| crystal | symmetry | system | experiment | method | remark | result |
|---|---|---|---|---|---|---|
| NiAg2Cu3 | P2/m | - | - | r2SCAN | - | theoretical band gap 0.00 eV |
| Rb2MnF4 | I4/mmm | - | - | HSE06 | - | formation energy -2.89 eV per atom |
| RhIr2V | P4/mmm | - | - | r2SCAN | - | volume 13.7 Å³ per atom |
| TiW2Si2C5 | R3m | uniaxial [0001] strain of +1% | - | HSE12s+SOC | - | theoretical band gap 0.00 eV |
| Al2B3N5 | I-4m2 | pressurized to 2.5 GPa | - | HSE06 | - | volume 7.4 Å³ per atom |
| MgSbTe2Br | C2/m | constrained to the MgSbSe2Br lattice | - | PBEsol | without LO-TO splitting | highest zone-center phonon 388 cm⁻¹ |
| CdZnHgSe3 | Cc | - | - | BEEF-vdW | - | energy of mixing from HgZn2Se3 and HgCd2Se3 in the Cc structure 2.000 meV/atom |
| Ta3Si | Pm-3m | - | - | LDA | - | volume 16.1 Å³ per atom |
| InNaSe2 | P-3m1 | - | InNaSe2 (R-3m): volume 23.79 Å³/atom (diffraction) | r2SCAN | - | volume 24.2 Å³ per atom |
| V2ScLuO8 | I-4 | - | - | r2SCAN+D3(BJ)-ATM | doubtful | electron effective mass 2.88 electron masses |
| SbSeCl | P3m1 | - | - | HSE03 | - | theoretical band gap 1.39 eV |
| AgWTaTi | P4mm | - | - | HSE06 | doubtful: it includes the strain energy of another functional's geometry | formation energy 0.13 eV per atom |